First-principles data

We ran rigid-ion Morse (force field) on ilmenite-type GeMnO3 (space group R-3) (ε_[0001] = +2%, uniaxial) and found that its average volume per atom is 10.7 Å³/atom. Experimentally, unstrained GeMnO3 (Pbca) has a volume of 12.20 Å³/atom (diffraction). We ran DFT-PBE on CNb2Si (space group Pmmn) (at p = 4 GPa) and found that its average volume per atom is 14.0 Å³/atom. When GeSiO4 (space group Cmmm) (at 3 GPa) is calculated with DFT-PBEsol, the average volume per atom is 8.5 Å³/atom. When cubic SrSnO3 (space group Pm-3m) (at 3 GPa) is calculated with PET-OMAD-S+D3(BJ) (machine-learned potential), the average volume per atom is 12.9 Å³/atom. Experimentally, SrSnO3 (Pnma) at ambient pressure has a volume of 13.13 Å³/atom (diffraction). We ran PET-OMat-S (machine-learned potential) on Fe2Co2Pd3Ni (space group P2/m) (-1.6% biaxial strain in the (001) plane) and found that its average volume per atom is 12.5 Å³/atom. We ran MACE-MPA-0 (machine-learned potential) on R8 Si (space group R-3) (remark: doubtful: this method may have relaxed the cell to another structure than the given one) and found that its average volume per atom is 18.4 Å³/atom. Experimentally, Si (Fd-3m) has a volume of 20.02 Å³/atom (298 K, diffraction). We ran PBE+D3(BJ) on VSnSe4 (space group P-3m1) and found that its average volume per atom is 22.3 Å³/atom. We ran MACE-MPA-0 (machine-learned potential) on AuGeLu (space group P6_3mc) (ε_[0001] = +1%, uniaxial) and found that its average volume per atom is 20.3 Å³/atom. Experimentally, unstrained AuGeLu (P63mc) has a volume of 19.68 Å³/atom (diffraction). We ran DFT-PBE on Ga2InLuO6 (space group P-3m1) and found that its average volume per atom is 12.4 Å³/atom. We ran DFT-PBEsol on hcp Ru (space group P6_3/mmc) (-1.5% (10-10) biaxial strain) and found that its average volume per atom is 13.0 Å³/atom. Measurements on unstrained Ru (P63/mmc) find a volume of 13.55 Å³/atom (diffraction). We ran DFT-r2SCAN on Ge13Si (space group R3m) (+1.5% (10-10) biaxial strain) and found that its average volume per atom is 23.1 Å³/atom. We ran MACE-MPA-0 (machine-learned potential) on HfW (space group Pm-3m) and found that its average volume per atom is 19.0 Å³/atom.